DFT results

Within HSE06@PBE, a two-dimensional structure of Ga6SeS5 is found to have a calculated electronic band gap of 3.05 eV. Within HSE06, the (010) face of GeSi2N4 in P21/m, monoclinic (7.4 Å thick film) is found to have a calculated electronic band gap of 2.20 eV. BiRbK2 in Fm-3m, cubic was studied in r2SCAN+D3(BJ), where its calculated electronic band gap equals 0.78 eV. A film, in (0001) orientation, of Ga3Pt2 (thickness of about 10 Å, with substitution of the outermost Ga by In) was studied in WC, where its calculated electronic band gap equals 0.00 eV. Within HSEsol, a two-dimensional structure of Sn2Pb2I3Br5 (remark: doubtful: the cells may differ in a second way, such as a distortion that only some of them made, so their differences needn't come from the stated change) is found to have a calculated electronic band gap of 2.89 eV. Within rSCAN, Si4Ge2CSn in P3m1, trigonal is found to have a calculated electronic band gap of 0.00 eV. As measured, InSe (layered, R3m) has an optical gap of 1.73 eV (few layers, 3 layers, 8 K, photoluminescence). Within HSE06@PBE, a two-dimensional structure of InSe in R3m, rhombohedral (2 monolayers) is found to have a calculated electronic band gap of 1.67 eV. Within HSE06@PBE, the (100) face of AlGaN2 in Pmn21, orthorhombic (4.8 Å thick film) is found to have a calculated electronic band gap of 2.77 eV.